Simulation summary

Cs2SnI6 [Fm-3m], -2% biaxial strain in the (001) plane | WC | volume 40.2 Å³/atom [experiment: unstrained Cs2SnI6 (Fm-3m): volume 43.67 Å³/atom (293 K, diffraction)]
NaBa2Mn3O6 [Fmmm, #69] | r2SCAN | magnetization M 0.83 μB per atom
Ga4TeSe3 [P3m1], +0.5% uniaxial strain along [0001] | PBEsol | electron band mass 0.08 m₀
SnSSe [Cm, #8], -1.6% biaxial strain in the (001) plane | PBE+D3(BJ) | distance from sulfur to the furthest atom in its first coordination sphere 2.600 angstrom | strain component in the direction normal to (001) 1.520 %
AlNbO4 [P-4m2, #115] | HSE06 | computed direct band gap 3.601 eV
SnO, two-dimensional structure, -2% biaxial strain in its plane | PBE (remark: without LO-TO splitting) | highest phonon wavenumber at q = 0 (without LO–TO splitting) 523 1/cm
GaAlN2 [Pmn21], at 6 GPa | GW (G0W0 from PBEsol) | computed energy band gap 4.65 eV
V2Sn3S8Se2 [P3m1, #156], +3% biaxial strain in the (0001) plane | PBE+D3(BJ) | unit-cell edge length a 3.664 angstrom | lattice parameter c 27.48 angstrom | calculated density 4.535 g/cm3 | mean nearest-neighbour distance 2.541 angstrom | shortest bond length from Sn to its first coordination sphere 2.579 angstrom | distance from tin to the furthest atom in its first coordination sphere 2.682 angstrom
Hf2ZrNbO8 [Amm2, #38] | PBEsol (remark: doubtful) | density of states within about 0.4 eV of the Fermi energy 0.305 states/eV per atom
CuGaSi [P4/nmm], -4.5% biaxial strain in the (001) plane, other dimensions held | LDA | density of states within about 0.2 eV of the Fermi energy 0.240 states/eV per atom | ⟨σ_∥⟩ (tension positive) -12.42 GPa
MnCoPtNi [Pmm2, #25], +1% biaxial strain in the (100) plane | SevenNet-0 (machine-learned potential) | strain energy 2.534 meV/atom | ⟨σ_∥⟩ (tension positive) 3.208 GPa
HfTi3Si3Ge [Pm, #6] | PET-OMAD-S (machine-learned potential) | volume 15.4 Å³/atom
TaGeSi [Cm, #8] | LDA | mean Ta-site bond distance (CN = 10) 2.713 angstrom
Zr4SSe7 [Pm, #6] | PBE+D3(BJ) | volume 24.0 Å³/atom
La2CoTiO6 [P4/mmm, #123] | TPSS | density of states within about 0.2 eV of the Fermi energy 0.113 states/eV per atom | spin polarization near E_F 55.85 % | maximum spin magnetic moment on a single atom 0.790 μB [experiment: La2CoTiO6 (P21/c): ordered moment 2.88 μB (for Co, 1.5 K, neutron powder diffraction)]
Ni3Ag2CuSn2 [Pmm2, #25], +2% biaxial strain in the (001) plane | LDA | volume 14.2 Å³/atom
Li2NbBiO6 [R3, #146] | PW91 | hole effective mass (harmonic mean over directions) 2.255 m₀
GeSiO4 [Cc, #9], +2% biaxial strain in the (100) plane | r2SCAN | distance from oxygen to the furthest atom in its first coordination sphere 1.741 angstrom
GeSi5N8 [Pm, #6], -2.25% biaxial strain in the (100) plane | GFN1-xTB (tight binding) (remark: doubtful) | electron band mass 0.90 m₀
Sc2AgCuCl8 [P-4] | PBEsol | formation energy per atom -1.51 eV atom⁻¹
TaSiC2 [P3m1, #156] | rev-vdW-DF2 | density of states within about 0.2 eV of the Fermi energy 0.212 states/eV per atom
Mn2AlSb [P21], -1.6% biaxial strain in the (100) plane | PBE | density of states within about 0.2 eV of the Fermi energy 0.485 states/eV per atom | spin polarization near E_F -47.99 % | maximum spin magnetic moment on a single atom 2.283 μB | strain energy 5.188 meV/atom | ⟨σ_∥⟩ (tension positive) -3.635 GPa
L12 NbRu3 [Pm-3m] | PBE | formation energy per atom -0.14 eV atom⁻¹
BaNbPt4 [F-43m, #216] | PBEsol | calculated density 15.13 g/cm3 | mean nearest-neighbour distance 2.845 angstrom | unit-cell edge length a 7.626 angstrom | mean Nb-site bond distance (CN = 16) 3.196 angstrom